DFT results

Within r2SCAN+U, LiNi3O4 (space group I4/mmm) is found to have a density of 5.87 g/cm^3, a formation energy ΔEcp relative to the most competing phases of 39 meV per atom and a density of states at the Fermi level of 0.19 per eV per atom. KNaCa2(CO3)2F2 (space group P-3m1, No. 164) was studied in HSE (remark: without LO-TO splitting), where its highest-frequency Γ mode without LO–TO splitting equals 1535 cm-1. Within r²SCAN, CaBe2P2 (space group P-3m1, No. 164) is found to have an atomic volume of 16.0 Å3/atom. Within HSE06+D3, InAlS3 (space group P2_1, No. 4) is found to have a total magnetic moment per atom of 0.00 μ_B/atom. Within r²SCAN, thortveitite-type scandium digermanate is found to have an atomic volume of 12.5 Å3/atom. hexagonal Ge2Sb2Te5 (space group P-3m1) was studied in r2SCAN+D4, where its density equals 6.17 g/cm^3, its formation energy ΔEcp relative to the most competing phases equals 29 meV per atom and its density of states at the Fermi level equals 0.05 per eV per atom. In the lab, it shows a density of 6.441 g/cm³ (trigonal, X-ray density). Within r2SCAN+rVV10, PbMg3Se4 (space group Pm-3m, No. 221) is found to have a density of 5.37 g/cm^3, a cohesive energy (E_coh) of 3.57 eV per atom and a density of states at the Fermi level of 0.015 per eV per atom. sodium yttrium oxide (space group R-3m, No. 166) was studied in GGA-PBEsol, where its atomic volume equals 13.7 Å3/atom. When NaYO2 (C2/c) is measured, the volume is 13.62 Å³/atom (diffraction). Within r2SCAN+rVV10, cadmium hydroxide chloride (space group P6_3mc, No. 186) is found to have a maximum zone-center phonon frequency without the nonanalytic correction of 3718 cm-1, a frequency of the most intense IR-active mode of 725 cm-1, a strength of the most intense infrared absorption line normalised to the summed strength of all lines of 34 %, an integrated intensity of the strongest infrared band of 451 km/mol per formula unit and a total IR intensity per unit volume of 22.48 km/mol per Å³. Within r2SCAN+rVV10, Na2PtH6 (space group Fm-3m, No. 225) is found to have an E_form of -0.43 eV per atom. Within Boltzmann equation in PET-MAD (on a structure that the potential relaxed and DFT didn't), Na3AlP2 (space group Ibam, No. 72) (temperature: 300) is found to have a phonon mean free path at 50% cumulative lattice thermal conductivity at 300 K (BTE, machine-learning potential) of 3.3 nm. La2H5 (space group P4/mmm, No. 123) was studied in r2SCAN+rVV10, where its atomic volume equals 12.5 Å3/atom. YAuIn (space group P-62m, No. 189) was studied in r²SCAN, where its minimum plasma frequency over all directions equals 1.73 eV, its ωp (maximum over directions) equals 5.29 eV, its rms Fermi velocity equals 5.59 10⁵ m/s, its bulk resistivity times mean free path, ρ0λ equals 25.5 10⁻¹⁶ Ω m², its ρλ along the best axis equals 10.9 10⁻¹⁶ Ω m² and its worst-axis ρλ product equals 76.5 10⁻¹⁶ Ω m². Ca4N2S (space group Fd-3m, No. 227) was studied in r²SCAN, where its atomic volume equals 21.5 Å3/atom. CdGe2S4 (space group I-4, No. 82) was studied in r2SCAN+rVV10, where its atomic volume equals 22.8 Å3/atom. Within r²SCAN, Ca4MnO6 (space group R-3c) is found to have a maximum atomic magnetic moment μ_max of 2.49 μ_B, a saturation magnetisation μ_0M_s of 0.00 T and a lowest energy among non-FM spin configurations, referenced to FM of -4 meV per magnetic atom. NbP2 (space group C2/m) was studied in r²SCAN, where its atomic volume equals 16.1 Å3/atom. thallium cadmium trifluoride fluoroperovskite (space group Pm-3m, No. 221) was studied in r²SCAN (remark: without LO-TO splitting), where its highest-frequency Γ mode without LO–TO splitting equals 425 cm-1. LiHfNSe (space group Pmmn) was studied in r2SCAN+rVV10, where its atomic volume equals 16.6 Å3/atom. Nb2Mo2O11 (space group C2/m, No. 12) was studied in r2SCAN+D4 (remark: without LO-TO splitting), where its highest-frequency Γ mode without LO–TO splitting equals 1045 cm-1. Within r2SCAN+rVV10, TaNb2Te2 (space group I4/mmm, No. 139) is found to have an atomic volume of 22.4 Å3/atom. NbS3-I (space group P-1) was studied in HSE, where its calculated bandgap equals 1.09 eV. In the lab, it shows a band gap of 1.0 eV (photoconduction edge). Within PET-OMat, anharmonic (SCPH), on a structure that the potential relaxed and DFT didn't, Sr2Ac2N3H (space group R-3m, No. 166) (temperature: 300) is found to have a MLIP-based SCPH lowest static phonon frequency of the superlattice at 300 K of 9 cm-1, a static ω of the softest cell-doubling phonon (T = 300 K, SCPH, ML potential) of 9 cm-1, a lowest static optical phonon frequency at Γ, if that mode is polar (SCPH, ML potential, 300 K) of 17 cm-1, a SCPH anharmonicity score at 300 K computed with a machine-learned interatomic potential of 0.33, a MLIP-based SCPH lattice vibrational free energy at 300 K of -9.5 meV per atom and a dynamical stabilization temperature (SCPH, machine-learned potential) of 250 K. Ca2PtAg (space group Fm-3m) was studied in r²SCAN, where its spectral bandwidth of optical hyperbolicity equals 0.00 eV, its chroma C* equals 19, its CIE 1976 lightness (L*) equals 83, its CIE a* equals 0.00, its b* color value (+ yellow, − blue) equals 19 and its minimum plasma frequency over polarization directions equals 5.35 eV. TiTaH7As4O18 (space group P1) was studied in r²SCAN, where its atomic volume equals 11.0 Å3/atom. KWSbO6 (space group Imma, No. 74) was studied in r2SCAN with independent particles and HSE06's gap, where its IPA optical dielectric constant equals 3.89, its Vd equals 21.1, its polarization anisotropy of the absorption onset equals 0.15 eV and its optical absorption coefficient α at 589 nm equals 0.00 per μm. Within r²SCAN, BaTl7Pb (space group I4mm, No. 107) is found to have a density of 10.06 g/cm^3, a formation energy ΔEcp relative to the most competing phases of 85 meV per atom, a cohesive energy (E_coh) of 2.27 eV per atom and a density of states at the Fermi level of 0.61 per eV per atom. Within HSE, ordered Ge0.5Si0.5S2 (space group I-4, No. 82) is found to have a calculated min. direct gap of 3.80 eV. Within GGA-PBEsol, Co2AlB2 (space group Cmmm, No. 65) is found to have a total magnetic moment per atom of 0.00 μ_B/atom. Within PBEsol, from the optical spectrum, LiMg2Au (space group Fm-3m, No. 225) (wavelength: 633, thickness: 10) is found to have a plasma frequency ωp of the free electrons of 7.33 eV. NaZn2ScO4 (space group P-3m1, No. 164) was studied in HSE, where its atomic volume equals 11.8 Å3/atom. dihydrogen dioxide (space group P4_12_12, No. 92) was studied in HSE, where its optical permittivity ε_opt equals 2.05, its min ω_opt(Γ) equals 70 cm-1 and its highest zone-centre vibrational frequency including the LO shift equals 3480 cm-1.